- Si3Ge3N8 (Pm), +2.25% biaxial strain in the (010) plane, other dimensions held: MACE-MPA-0+D3(BJ) (machine-learned potential) energy relative to the unstrained cell 18.00 meV/atom, mean in-plane stress, positive in tension 10.51 GPa
- Co (Fm-3m), -1.2% biaxial strain in the (001) plane: EAM (force field) volume 11.2 Å³ per atom [experimental value: unstrained Co (Fm-3m): volume = 11.17 Å³/atom (diffraction)]
- LiNiSi₂ (Cmcm): DFT-PBEsol (remark: doubtful: it includes the strain energy of another functional's geometry) formation energy -0.31 eV per atom
- TaNbC2 (P-6m2): DFT-PBE lattice constant a 3.705 Å, lattice constant c 4.429 Å, density 9.394 g/cm³, mean distance to the nearest neighbour 2.139 Å, shortest distance from C to its first shell of neighbours 2.139 Å, longest distance from C to its first shell of neighbours 2.215 Å